| compound | space group | case | experiment | functional | result |
|---|---|---|---|---|---|
| ordered In₀.₃₇₅Al₀.₆₂₅Sb | P3m1, No. 156 | - | - | PET-MAD-S 1.6 (machine-learned potential) | volume 31.5 Å³ per atom |
| VTa₃C₄ | Pm3̄m, No. 221 | - | - | r²SCAN | bulk modulus K 331 GPa |
| gallium(II) selenide | - | freestanding sheet, on the lattice of GaTe | - | HSE06@PBE | theoretical min. direct gap 1.913 eV |
| kesterite copper zinc tin sulfide | - | - | volume 20.02 Å³/atom (293 K, diffraction) | CHGNet 0.3.0 (machine-learned potential) | volume 20.4 Å³ per atom |